DFT (r2SCAN) gives the (110) surface of Fe5Pt2Pd2Ni (P4mm) (7.5 Å film) a density of states within about 0.2 eV of the Fermi level of 0.738 states/eV per atom, a spin polarisation near the Fermi level of -66.02 % and a largest spin moment on one atom of 3.419 μB.
MACE-MPA-0 (machine-learned potential) predicts that monoclinic MnGeO3 (remark: not the ground state) has a volume of 12.5 Å³ per atom. As measured, MnGeO3 (Pbca) has a volume of 12.20 Å³/atom (diffraction).
DFT (r2SCAN) predicts that the (110) surface of CoNi2 (C2/c) (10.6 Å film) has a density of states within about 0.2 eV of the Fermi level of 0.974 states/eV per atom, a spin polarisation near the Fermi level of -71.48 % and a largest spin moment on one atom of 2.048 μB.
hybrid DFT (HSE06) predicts that V3Mo8 (C2/m) has a theoretical band gap of 0.00 eV.
r²SCAN+SOC predicts that the (110) surface of NbCuAl (I4mm) (16.2 Å film) has a density of states within about 0.2 eV of the Fermi level of 0.446 states/eV per atom.
hybrid DFT (HSE06) gives Ir2BiAsS2 (P21) a volume of 17.8 Å³ per atom.
HSE12 predicts that a Se_Te center (next to 1 Pt and 2 Sn) in SnPtS2Te2 (Pm) (25% Se) has a theoretical widest gap near the Fermi level of 1.119 eV and a theoretical gap between filled and empty levels of 1.119 eV.
DFT (r2SCAN) predicts that the (101) surface of V4Ru4Ir5 (I4/m) (10.5 Å film) has a mean distance to the nearest neighbour of 2.493 Å, a distance between the film's outermost nuclei of 9.731 Å and a shortest distance between two atoms of 2.225 Å.
vdW-DF2 gives Hg3Zn2Te5 (Cm) a theoretical gap between filled and empty levels of 0.000 eV.
mBEEF gives a Cu_Zn center in Mg3ZnO4 (C2/c) (1 in 4) a net spin moment of the cell of 1 μB and a largest spin moment on one atom of 0.690 μB.
BEEF-vdW gives the (100) surface of Nb8Mo (I4/mmm) (9.8 Å film) a density of states within about 0.2 eV of the Fermi level of 1.190 states/eV per atom.
DFT-PBEsol predicts that Ti2Ta2NbRu5 (P4/mmm) has an elastic constant C33 of 386.0 GPa, an elastic constant C44 of 79.54 GPa, a Poisson's ratio (Hill average) of 0.322, a longitudinal speed of sound in a polycrystal of 5.655 km/s, a transverse speed of sound in a polycrystal of 2.895 km/s and an elastic Debye temperature of 391.5 K.